Calculated properties

Formula & Space group & Case & Method & Result & measured \\
\hline
Rb2PbO3 & Cmc21 & -3% biaxial strain in the (001) plane, other dimensions held & HSE06@PBE & calculated smallest direct gap 2.838 eV & - \\
SmMn$_{2}$Si$_{2}$ & I4/mmm, #139 & -1% biaxial strain in the (001) plane & DFT-PBEsol & lattice constant a 3.839 Å; lattice constant c 10.50 Å; density 6.789 g/cm³; mean distance to the nearest neighbour 2.472 Å; shortest distance from Mn to its first shell of neighbours 2.339 Å; longest distance from Mn to its first shell of neighbours 2.339 Å & unstrained SmMn2Si2 (tetragonal ThCr2Si2-type, I4/mmm): a = 3.973, c = 10.503 Å (300 K, powder XRD) \\
Ru$_{2}$RhCo & Pmm2, #25 & +3% biaxial strain in the (001) plane, other dimensions held & DFT-PBEsol & net magnetic moment 0.0 μB/atom & - \\
SnMoSe$_{4}$ & P$\bar{6}$m2, #187 & - & DFT (LDA) & volume 22 Å³/atom & - \\